Simulation summary

## Ag₂PdPt₃S₈ (P2/m)
HSE06 results
theoretical E_gap: 1.03 eV

## Te₄Zr₅ (I4/m)
r2SCAN+rVV10 results
mass per unit volume: 7.12 g/cc
decomposition energy (negative if stable): -7 meV per atom
E_coh per atom: 5.42 eV per atom
DOS at the Fermi level: 0.62 per eV per atom

## BaH₆NaRh (F4̄3m)
evGW0 from r2SCAN results
minimum vertical QP gap in eigenvalue-only self-consistent GW with fixed W (evGW0): 5.27 eV

## PdY₃ (Pnma)
r²SCAN results
modulus of elasticity in shear: 19 GPa
Young's modulus (Y): 51 GPa

## In2TeSe (P-6m2)
r²SCAN results
net magnetization: 0.00 μB per atom

## LiCaN (Pnma)
r²SCAN results
atomic volume: 14.1 Å³/atom

## InO₂Pb (R3̄m)
r²SCAN results
net magnetization: 0.00 μB per atom

## Hf3Ni4Ge4 (Immm), (001) surface, no spin
r²SCAN results
specific surface energy: 1.86 J m⁻²

## CePd7Au4 (P-1), (120) surface
r²SCAN results
specific surface energy: 1.20 J m⁻²

## Ag₂GeTe₄Zn (I4̄)
r²SCAN results
atomic volume: 30.5 Å³/atom

## Gd₃InO₆ (Ia3̄), neutral O vacancy, under oxygen-rich conditions
r²SCAN results
formation energy E_f: 5.17 eV

## zinc-blende ZnSe
r²SCAN results
modulus of elasticity in shear: 31 GPa
Young's modulus (Y): 79 GPa
experiment: shear modulus 29 GPa (polycrystal, 298 K), Young's modulus 70 GPa

## Pd2B (P-3m1)
r²SCAN results
atomic volume: 12.8 Å³/atom
experiment: Pd2B (Pnnm): volume 12.47 Å³/atom (diffraction)

## Ag₁₆Hg₇Se₃₂Sn₈V (P1)
r2SCAN+rVV10 results
mass per unit volume: 6.33 g/cc
decomposition energy (negative if stable): 34 meV per atom
E_coh per atom: 3.01 eV per atom

## chalcopyrite copper gallium selenide, neutral Cu vacancy
r2SCAN+rVV10 results
net moment change per monovacancy (ΔM_vac): 0.00 Bohr magnetons

## Al₂Ni₆Zr₃ (Im3̄m)
r²SCAN results
bulk modulus K: 158 GPa